Q: What does PBE+D3 give for the point defect P_Se (next to 3 Ga) in indium gallium selenide (InGaSe2) [P63mc] (6.25% P doping, -1.5% biaxial strain in the (0001) plane) (remark: doubtful: the moment doesn't fit the electron count, so bands are partly filled on this k-mesh)?
A: The net magnetic moment of the simulation cell (spin only) is 0.556 μ_B and the maximum spin magnetic moment on a single atom is 0.132 μ_B.

Q: What does hybrid DFT (HSE06) give for the neutral point defect V_In in indium aluminum nitride (InAlN2) [P3m1] (periodic cell with 36 atoms) (remark: doubtful)?
A: The calculated largest energy gap near the Fermi level is 0.746 eV.
As measured, Al0.5In0.5N (alloy, wurtzite, P63mc) has an optical gap of 2.56 eV (film, sputtered on sapphire, degenerate n-type 10^20-10^21 cm-3, Burstein-Moss shifted).

Q: What does DFT (PBE) give for hcp Ir [P63/mmc]?
A: The density of states within about 0.2 eV of the Fermi energy is 1.212 states/eV per atom and the mean magnitude of the group velocity on the Fermi surface is 5.158 10⁵ m/s.

Task: estimate the DFT (PBEsol) result for MgCdZnO3 [P3m1] (under -1% of biaxial strain in the (0001) plane).
Answer: unit-cell parameter a 3.068 Å and length of lattice vector c 7.762 Å

Task: estimate the DFT (PBEsol) result for BrKO3 [R3m].
Answer: V/N 16.8 Å^3/atom
Experimentally, it has a volume of 16.95 Å³/atom (diffraction).

Task: estimate the DFT (LDA) result for Cu2SeTe [Pmm2].
Answer: density of states within about 0.4 eV of the Fermi energy 0.484 states/eV per atom

Q: What does HSE06@PBE give for GeSiN2O [Cc]?
A: The calculated direct band gap is 5.543 eV.

Q: What does DFT (PBEsol) give for scandium indium oxide (ScInO3) [R-3]?
A: The harmonic mean of the directional hole effective masses is 1.776 mₑ, the G_VRH is 72.46 GPa, the isotropic Young's modulus in the Voigt–Reuss–Hill (VRH) scheme is 191.3 GPa, the elastic constant C11 is 301.8 GPa and the elastic constant C12 is 157.3 GPa.

Q: What does DFT (PBE) give for the neutral point defect V_Ge (site 6 of 6) in CGe3 [P3m1] (Ge-rich environment, 32 atoms per supercell) (remark: doubtful: a label or description may not fit the structure that was computed)?
A: The defect formation enthalpy ΔH_f is -0.16 eV.

Task: estimate the PBE+D3(BJ) result for a sheet of NbWMoS6 [Cm] (2 layers).
Answer: workfunction 5.86 eV

Q: What does DFT (PBEsol) give for the (1 1 0) intermetallic Fe3Ni2 surface [I4/mmm] (3.5 Å thin film)?
A: The workfunction is 4.26 eV.

Task: estimate the DFT (PBE) result for a (111) film of intermetallic LuGa3 (≈10-Å-thick layer).
Answer: workfunction 4.05 eV